{"compound": "ZrTiSe4", "space_group": "P-4m2", "method": "DFT (PBEsol)", "a-axis length [Å]": 4.501, "lattice parameter c [Å]": 6.510, "ρ [g/cm^3]": 5.728, "average nearest-neighbor distance [Å]": 2.615, "min. Ti–1NN distance [Å]": 2.584, "maximum distance from Ti to its first-shell neighbors [Å]": 2.584}
{"compound": "tantalum(V) oxide (Ta2O5)", "space_group": "Pmmn", "lab value": "Ta2O5 (α, orthorhombic (low)): density = 8.3 g/cm³", "method": "DFT (PBE)", "a-axis length [Å]": 3.870, "cell parameter along the b axis [Å]": 13.13, "lattice parameter c [Å]": 3.905, "ρ [g/cm^3]": 7.398, "average nearest-neighbor distance [Å]": 1.923, "smallest separation between any tantalum atom and another atom [Å]": 1.884}
{"compound": "Nb4AsP3", "space_group": "Pmm2", "system": "+2% biaxial strain in the (001) plane", "method": "DFT (r2SCAN)", "a-axis length [Å]": 3.424, "cell parameter along the b axis [Å]": 3.442, "lattice parameter c [Å]": 11.34, "ρ [g/cm^3]": 6.704, "average nearest-neighbor distance [Å]": 2.562, "min. Nb–1NN distance [Å]": 2.540}
{"compound": "TaMoS2Se2", "space_group": "P-6m2", "system": "-1.5% uniaxial strain along [1-100]", "method": "PBE+D3(BJ)", "a-axis length [Å]": 3.256, "lattice parameter c [Å]": 12.33, "ρ [g/cm^3]": 7.251, "average nearest-neighbor distance [Å]": 2.485, "min. Mo–1NN distance [Å]": 2.517, "maximum distance from Mo to its first-shell neighbors [Å]": 2.529}
{"compound": "PtPdGeSi", "space_group": "P21/m", "system": "+0.5% biaxial strain in the (100) plane", "method": "DFT (r2SCAN)", "a-axis length [Å]": 5.634, "cell parameter along the b axis [Å]": 3.624, "lattice parameter c [Å]": 6.173, "ρ [g/cm^3]": 10.60, "average nearest-neighbor distance [Å]": 2.451, "min. Si–1NN distance [Å]": 2.407}
{"compound": "AlGa3O6", "space_group": "Cm", "method": "DFT (PBE)", "a-axis length [Å]": 12.31, "cell parameter along the b axis [Å]": 3.040, "lattice parameter c [Å]": 5.839, "ρ [g/cm^3]": 5.204, "average nearest-neighbor distance [Å]": 1.878, "lattice parameter β (conventional cell) [deg]": 104.0}
{"compound": "WMo3O12", "space_group": "Pm", "system": "+1.2% uniaxial strain parallel to [100]", "method": "rev-vdW-DF2", "a-axis length [Å]": 3.915, "cell parameter along the b axis [Å]": 3.714, "lattice parameter c [Å]": 14.09, "ρ [g/cm^3]": 5.380, "average nearest-neighbor distance [Å]": 1.777, "min. W–1NN distance [Å]": 1.712}
{"compound": "Sr2IrNiO6", "space_group": "I4/m", "method": "DFT (PBE)", "a-axis length [Å]": 5.554, "lattice parameter c [Å]": 8.031, "ρ [g/cm^3]": 7.001, "average nearest-neighbor distance [Å]": 2.088}
{"compound": "In2PbP2", "space_group": "Cmcm", "system": "+1.6% uniaxial strain along [100]", "method": "DFT (PBEsol)", "a-axis length [Å]": 3.277, "cell parameter along the b axis [Å]": 13.35, "lattice parameter c [Å]": 11.21, "ρ [g/cm^3]": 6.758, "average nearest-neighbor distance [Å]": 2.577, "min. In–1NN distance [Å]": 2.634}
{"compound": "1T-tin(IV) selenide", "space_group": "P-3m1", "lab value": "a = 3.807, c = 6.128 Å (diffraction), density = 6.01 g/cm³ (trigonal)", "method": "PBE+D3(BJ)", "a-axis length [Å]": 3.841, "lattice parameter c [Å]": 6.004, "ρ [g/cm^3]": 5.988, "average nearest-neighbor distance [Å]": 2.731}
{"compound": "Ba3C", "space_group": "P63/mcm", "method": "PBE+D3(BJ)", "a-axis length [Å]": 7.533, "lattice parameter c [Å]": 7.261, "ρ [g/cm^3]": 3.946, "average nearest-neighbor distance [Å]": 2.787}
{"compound": "VReSe4", "space_group": "P-6m2", "method": "rev-vdW-DF2", "a-axis length [Å]": 3.337, "lattice parameter c [Å]": 12.35, "ρ [g/cm^3]": 7.713, "average nearest-neighbor distance [Å]": 2.508}